Simulation summary

DFT (PBEsol) predicts that sanmartinite (zinc tungsten oxide) (remark: doubtful) has a reciprocal of the direction-averaged inverse hole effective mass of 2.140 mₑ.
rVV10 predicts that monoclinic Ga$_2$AlBN$_4$ (Cm, #8) (at 4.5 gigapascals) has a volume per atom of 11.6 A^3/atom.
DFT (PBEsol) gives monoclinic Ni$_2$GeSi (P2$_1$/m, #11) (uniaxial strain ∥ [100]: +1.2%) a maximum first-shell Ge–neighbour separation r$_{max}$ of 2.782 angstrom and a mean transverse strain ε$_{trans}$ of -0.421 %.
hybrid DFT (HSE06) gives tetragonal TlH$_2$F (P4/mmm, #123) a calculated bandgap energy of 0.00 eV.
DFT (LDA) predicts that cubic stannous oxide (SnO) (Fm$\bar{3}$m, #225) (remark: doubtful: it includes the strain energy of another functional's geometry) has a structural energy difference relative to the Pmn21 form of 346.2 meV per atom.
DFT (PBEsol) gives rhombohedral Y$_2$TeO$_6$ (R$\bar{3}$, #148) an E$_f$ of -2.54 eV per atom.
DFT (r2SCAN) predicts that monoclinic Ge$_2$SeTe (Cm, #8) ((010)-plane biaxial strain: -1%) has a reciprocal of the direction-averaged inverse hole effective mass of 0.200 mₑ, an elastic strain energy of 1.344 meV per atom and an average in-plane normal stress (+ tensile, − compressive) of -0.752 GPa.
DFT (PBEsol) predicts that tetragonal HfTiS$_4$ (P$\bar{4}$m2, #115) has an E$_f$ of -1.20 eV per atom.
DFT (PBEsol) gives cubic SrTiO3 (Pm-3m) (-3% biaxial strain in the (111) plane, other dimensions held) a calculated direct gap E$_g$,dir of 2.113 eV. In the lab, unstrained SrTiO3 (cubic perovskite, Pm-3m) shows a smallest direct gap of 3.75 eV (Γ-Γ).
hybrid DFT (HSE06) predicts that tetragonal CsRbCl$_2$ (P4/mmm, #123) ((001)-plane biaxial strain: +2%) has a calculated direct gap E$_g$,dir of 5.936 eV.
DFT (PBE) gives rhombohedral octalithium stannate (Li$_8$SnO$_6$) (R$\bar{3}$, #148) (at 9 gigapascals) an effective mass of electrons of 0.68 mₑ.
DFT (PBE) predicts that Ga2B4N5As (Cm) (remark: doubtful: it includes the strain energy of another functional's geometry) has an E$_f$ of -0.57 eV per atom.
PET-OMat-S (machine-learned potential) predicts that orthorhombic Ni$_5$AuSn$_2$ (Amm2, #38) has a volume per atom of 13.9 A^3/atom.
DFT (r2SCAN) predicts that tetragonal KInHf$_2$O$_6$ (P4/mmm, #123) has a volume per atom of 13.4 A^3/atom.
DFT (LDA) gives monoclinic In$_5$GaN$_6$ (Cm, #8) (uniaxial strain ∥ [001]: +1.6%) a calculated bandgap energy of 0.00 eV.
PET-MAD-S 1.6 (machine-learned potential) gives rhombohedral TiMoCN (R3m, #160) a modulus of rigidity (Hill average) of 129.0 GPa, a Young's modulus (Voigt–Reuss–Hill average) of 334.9 GPa, an elastic constant C$_{11}$ of 425.4 GPa, an elastic constant C$_{12}$ of 188.8 GPa, an elastic constant C$_{13}$ of 205.9 GPa and an elastic constant C$_{33}$ of 440.8 GPa.
PET-MAD-S 1.6 (machine-learned potential) gives monoclinic OsRuAs$_4$ (P2/m, #10) (uniaxial strain ∥ [001]: -1.5%) (remark: without LO-TO splitting) a top zone-centre optical mode of 318 cm-1.
DFT (PBE) predicts that monoclinic Cr$_3$PdSi$_6$ (C2/m, #12) has a maximum spin magnetic moment on a single atom of 1.620 μB.
revPBE predicts that orthorhombic TaVN$_2$ (Pmm2, #25) (-3% axial strain along [100] at fixed cross-section) has an average DOS within approximately ±0.2 eV of the Fermi level of 0.112 states/eV per atom, an elastic strain energy of 24.19 meV per atom and a σ (uniaxial, tension positive) of -26.29 GPa.
DFT (PBEsol) gives tetragonal Pb$_2$CuN$_2$ (I4/mmm, #139) (fixed Pb$_2$ZnN$_2$ cell) a calculated bandgap energy of 0.00 eV.
PET-OMAD-S (machine-learned potential) predicts that tetragonal RhAuPb$_4$ (I422, #97) (uniaxial strain ∥ [110]: +1.6%) has a volume per atom of 23.5 A^3/atom.
r2SCAN+D4 predicts that CaSrO4 (C2/m) has a calculated bandgap energy of 3.56 eV.
DFT (PBE) gives monoclinic YAl$_6$InN$_8$ (C2/m, #12) (at 12 gigapascals) an a-axis lattice constant of 9.323 angstrom, a unit-cell edge length b of 4.331 angstrom, a lattice constant c of 8.532 angstrom, a theoretical density of 5.177 g/cm³, a mean distance to the closest neighbouring atom of 2.013 angstrom and a ⟨d$_{NN}$⟩ (Al site, 6-fold coordination) of 2.109 angstrom.
DFT (PBE) gives monoclinic VCrSe$_2$ (C2/m, #12) ((001)-plane biaxial strain: +2%) an average DOS within approximately ±0.4 eV of the Fermi level of 0.622 states/eV per atom, a maximum spin magnetic moment on a single atom of 3.413 μB, an elastic strain energy of 4.025 meV per atom and an average in-plane normal stress (+ tensile, − compressive) of 1.837 GPa.
GW (G0W0@PBE) gives trigonal YGaN$_2$ (P3m1, #156) (fixed InGaN$_2$ cell) a calculated bandgap energy of 1.86 eV.
DFT (r2SCAN) predicts that trigonal TiAl$_5$ (P$\bar{3}$m1, #164) has an average DOS within approximately ±0.4 eV of the Fermi level of 0.486 states/eV per atom.
DFT (PBE) predicts that rhombohedral La$_2$VCo$_{16}$ (R3m, #160) has a volume per atom of 13.2 A^3/atom.
SevenNet-l3i5 (machine-learned potential) gives rhombohedral Ge$_3$Hf$_3$N$_8$ (R$\bar{3}$m, #166) an E$_f$ of -0.75 eV per atom.
DFT (PBE) gives Re3B (Cmcm) (+1% uniaxial strain along [100]) an a-axis lattice constant of 2.931 angstrom, a unit-cell edge length b of 9.373 angstrom, a lattice constant c of 7.319 angstrom, a theoretical density of 18.81 g/cm³, a mean distance to the closest neighbouring atom of 2.238 angstrom and a shortest B nearest-neighbour distance of 2.223 angstrom. As measured, Re3B (Cmcm) has a = 2.89, b = 9.313, c = 7.258 Å (diffraction, on the paper's own axes). As measured, unstrained Re3B (orthorhombic, Cmcm) has a density of 19.36 g/cm³ (theoretical density from lattice).
RPBE predicts that orthorhombic MoFeIr$_2$B$_2$ (Pmn2$_1$, #31) has an average DOS within approximately ±0.4 eV of the Fermi level of 0.559 states/eV per atom, a spin polarisation near the Fermi level of -3.97 % and a maximum spin magnetic moment on a single atom of 2.286 μB.
DFT (PBEsol) predicts that hexagonal Cu$_2$Cd (P6$_3$/mmc, #194) has an average DOS within approximately ±0.4 eV of the Fermi level of 0.351 states/eV per atom.
DFT (PBEsol) predicts that Mg2Cd2SeTe3 (Cm) (+1.6% uniaxial strain along [001], other dimensions held) has an elastic strain energy of 1.238 meV per atom and a σ (uniaxial, tension positive) of 0.905 GPa.